Computed values

When WVN2 [P4/mmm] (at 2.5 GPa) is calculated with PET-OMat-S (machine-learned potential), the volume is 10 Å³/atom. When orthorhombic KBiTi₂O₆ (potassium bismuth titanium oxide) [Amm2, orthorhombic] (P = 8 GPa) is calculated with PET-OMAD-S (machine-learned potential), the volume is 11 Å³/atom. When RbK2VO4 [P-1] is calculated with PBE+U, the volume is 20 Å³/atom. When trigonal ordered Sn₀.₂₅Si₀.₂₅Ge₀.₅ [P3m1, trigonal] (+2% isotropic strain within the (0001) plane) is calculated with GFN1-xTB (tight binding), the volume is 26 Å³/atom. When Sn2GeSi [P-4m2] (-1.5% biaxial strain in the (001) plane) is calculated with GFN1-xTB (tight binding), the volume is 28 Å³/atom. When trigonal ordered Ga₀.₅Al₀.₅Sb [P3m1, trigonal] (-1.5% isotropic strain within the (11-20) plane) is calculated with DFT (LDA), the volume is 28 Å³/atom. We ran DFT (PBE) on trigonal ZrSiC₂ [P3m1, trigonal] and found that its volume is 13 Å³/atom. When tetragonal MgVPCl [P4/mmm, tetragonal] (-1.5% isotropic strain within the (001) plane) is calculated with DFT (PBE), the volume is 17 Å³/atom. We ran PBE+D4 on zinc blende AlP [F-43m, cubic] and found that its volume is 20 Å³/atom. We ran DFT (PBEsol) on monoclinic SnWO₅ (tin tungsten oxide) [Pm, monoclinic] (-1.6% isotropic strain within the (001) plane) and found that its volume is 13 Å³/atom. When monoclinic CSi₂N₄ [P2₁/m, monoclinic] is calculated with PET-OMAD-S (machine-learned potential), the volume is 9 Å³/atom. We ran PET-OMat-S (machine-learned potential) on cubic NiCr₂S₄ (nickel chromium sulfide) [Fd-3m, cubic] and found that its volume is 16 Å³/atom. We ran BLYP on NbV2MoS6 [R3] (+0.5% biaxial strain in the (0001) plane) (remark: doubtful: it relaxed to a cell whose proportions differ from the given one's by over 8%) and found that its volume is 19 Å³/atom. We ran DFT (r2SCAN) on SnGeSe2 [R-3m] (+2.4% uniaxial strain along [11-20]) and found that its volume is 25 Å³/atom. We ran DFT (LDA) on InCuO [Cmme] and found that its volume is 16 Å³/atom. When tetragonal Cu₂TlTe₂ (copper thallium telluride) [I4/mmm, tetragonal] is calculated with DFT (r2SCAN), the volume is 25 Å³/atom. When trigonal PtS₂ (platinum sulfide) [P-3m1, trigonal] (-1% isotropic strain within the (0001) plane) is calculated with DFT (LDA), the volume is 16 Å³/atom. When unstrained PtS2 (P-3m1) is measured, the volume is 18.26 Å³/atom (diffraction). We ran DFT (PBEsol) on monoclinic PbSi₅Ge₄C₂ [Cm, monoclinic] and found that its volume is 19 Å³/atom. When trigonal VNbCN [P3m1, trigonal] (-3% isotropic strain within the (0001) plane) is calculated with PET-OMat-S (machine-learned potential), the volume is 10 Å³/atom. We ran DFT (PBEsol) on monoclinic LiFeP₂O₇ [P2₁, monoclinic] (+1.5% isotropic strain within the (001) plane) and found that its volume is 12 Å³/atom. As measured, unstrained LiFeP2O7 (P21) has a volume of 11.60 Å³/atom (diffraction). We ran DFT (PBEsol) on hexagonal Mg-Zn-Pb compound Mg₁₀ZnPb [P-62m, hexagonal] and found that its volume is 22 Å³/atom. We ran DFT (PBEsol) on rhombohedral LaAlO₃ and found that its volume is 11 Å³/atom. In the lab, LaAlO3 (R-3c) shows a volume of 11.05 Å³/atom (diffraction). We ran DFT (r2SCAN) on Zn5STe4 [R3m] and found that its volume is 27 Å³/atom. We ran MACE-MPA-0 (machine-learned potential) on tetragonal Cs₂PbSnI₆ (cesium lead tin iodide) [P4/mmm, tetragonal] and found that its volume is 51 Å³/atom. We ran DFT (LDA) on monoclinic MgSiO₃ [C2/m, monoclinic] (-1.5% isotropic strain within the (100) plane) and found that its volume is 10 Å³/atom. Measurements on unstrained MgSiO3 (Pbca) find a volume of 10.41 Å³/atom (diffraction). We ran r²SCAN+rVV10 on monoclinic MnPS₃ [C2/m, monoclinic] and found that its volume is 20 Å³/atom. We ran DFT (r2SCAN) on tetragonal Mo-Al compound MoAl₃ [I4/mmm, tetragonal] and found that its volume is 15 Å³/atom. When MoAl3 (Cm) is measured, the volume is 15.11 Å³/atom (diffraction). We ran DFT (PBE) on In3NPAs [Cm] (+1.6% uniaxial strain along [001]) and found that its volume is 23 Å³/atom. We ran GFN1-xTB (tight binding) on zinc blende Sn₀.₅Ge₀.₅ and found that its volume is 28 Å³/atom. We ran DFT (LDA) on tetragonal CaCdO₂ (calcium cadmium oxide) [P4/mmm, tetragonal] (+1.2% isotropic strain within the (001) plane) and found that its volume is 13 Å³/atom. We ran MACE-MPA-0 (machine-learned potential) on tetragonal Ru-Cu-Al compound RuCu₂Al₆ [I4/mmm, tetragonal] (P = 4.5 GPa) and found that its volume is 16 Å³/atom. When orthorhombic RuNbO₄ (ruthenium niobium oxide) [Cmmm, orthorhombic] (-1% isotropic strain within the (001) plane) is calculated with DFT (PBEsol), the volume is 11 Å³/atom.